formula & symmetry & measured & method & remark & maximum zone-center phonon frequency (no LO-TO splitting) [1/cm] \\
\hline
monoclinic hafnium silicate & C2/m, monoclinic & HfSiO4 (I41/amd): highest zone-centre phonon = 1022 cm⁻¹ (powder, Raman spectroscopy) & SevenNet-0 (machine-learned potential) & without LO-TO splitting & 1024 \\